Simulation summary

FeSi-type CoSi
functional: revTPSS
cell parameter a: 4.378 Å
lab value: a = 4.447 Å (FeSi type (B20), X-ray diffraction)

PbF2 (Fm-3m)
functional: vdW-DF3-opt2
cell parameter a: 5.937 Å
lab value: a = 5.94 Å (β, fluorite)

LiNiPO4 (Pnma, orthorhombic)
functional: PBE+D3
remark: D3 may have made this false
cell parameter a: 10.020 Å
length of lattice vector b: 5.853 Å
c lattice constant: 4.680 Å
lab value: a = 10.032, b = 5.852, c = 4.678 Å (olivine, powder XRD, on the paper's own axes)

zinc-blende BeSe (F-43m, cubic)
functional: vdW-DF2
cell parameter a: 5.267 Å
lab value: a = 5.14 Å (cF8)